First-principles data

At the LDA level, WSiC2 (P3m1, #156) (remark: doubtful: it includes the strain energy of another functional's geometry) shows an E_f of 0.2 eV/atom.
At the MACE-MPA-0 (machine-learned potential) level, Pb4ZnSnTe6 (P-3m1, #164) shows an E_f of -0.4 eV/atom.
According to PET-OMat-S (machine-learned potential), Zr3Te2S (R32, #155) (under biaxial strain of +1.6% in the (0001) plane) (remark: without LO-TO splitting) has a highest-frequency Γ mode without LO–TO splitting of 236 cm⁻¹.
According to PET-MAD-S 1.6 (machine-learned potential), HgSnN2 (R3m, #160) has a C44 of 28.40 GPa, a Voigt-Reuss-Hill Poisson ratio ν_VRH of 0.366, an isotropic aggregate V_P of 4.044 km/s, a v_t (polycrystal) of 1.860 km/s and an elastic Debye temperature θ_D of 245.9 K.
At the HSE06 level, cubic ZnSe shows a computed min. direct gap of 2.488 eV. When ZnSe (F-43m) is measured, the band gap is 2.82 eV.
According to LDA, Cs3AgO (P6_3/mmc, #194) (under biaxial strain of -1% in the (10-10) plane) (remark: doubtful) has a harmonic mean of the directional hole effective masses of 6.091 m₀.
According to SevenNet-l3i5 (machine-learned potential), W2CuPt (Pmm2, #25) has an E_f of 0.0 eV/atom.
According to MACE-MPA-0 (machine-learned potential), chalcopyrite AgInSe2 (I-42d, #122) has a wavenumber of the lowest-lying optical phonon at the Brillouin zone centre (negative if imaginary) of 27.53 cm⁻¹.
At the PET-MAD-S 1.6 (machine-learned potential) level, Ga2Al2NP3 (Cm, #8) shows a Voigt–Reuss–Hill shear modulus of 62.00 GPa, an E_Hill of 153.9 GPa, a highest zone-center phonon frequency of the computed cell of 603.7 cm⁻¹, a ΔE relative to the C2 configuration of 0.476 meV per atom, a Voigt-Reuss-Hill Poisson ratio ν_VRH of 0.241 and an empirical-model Hv of 9.362 GPa.
At the PBEsol level, Mg4Se3Te (Cm, #8) (+3% biaxial strain parallel to (001), zero out-of-plane strain) shows an energy relative to the unstrained structure of 14.15 meV per atom and an average in-plane normal stress (+ tensile, − compressive) of 2.602 GPa.
At the PBEsol level, WGeO4 (Pmn21) (remark: doubtful: it includes the strain energy of another functional's geometry) shows an E_f of -1.8 eV/atom.
At the PBEsol level, Li3Au (Fm-3m, #225) (remark: doubtful) shows a V/N of 15 A^3/atom. Experimentally, Li3Au (Fm-3m) has a volume of 15.64 Å³/atom (diffraction).
At the PET-OMat-S (machine-learned potential) level, FeZn (Pm-3m, #221) shows a V/N of 13 A^3/atom.
According to rSCAN, WO3 (Pm-3m) (+0.5% biaxial strain in the (001) plane) has a V/N of 14 A^3/atom. In experiments on unstrained WO3 (P21/c), the volume is 13.24 Å³/atom (diffraction).
At the PBEsol level, Ga3AlN4 (P-43m, #215) (-0.5% [111] uniaxial strain) shows a unit-cell parameter a of 4.461 angstrom, a density of 5.463 g/cm^3, a mean NN distance of 1.911 angstrom, a min. Ga–1NN distance of 1.942 angstrom, a first-shell Ga bond distance (max.) of 1.946 angstrom and a mean transverse normal strain of 0.089 %.
At the PBEsol level, Li2TaNbO6 (R3, #146) (under biaxial strain of -0.75% in the (11-20) plane) shows a strain along the (11-20) plane normal of 0.470 %.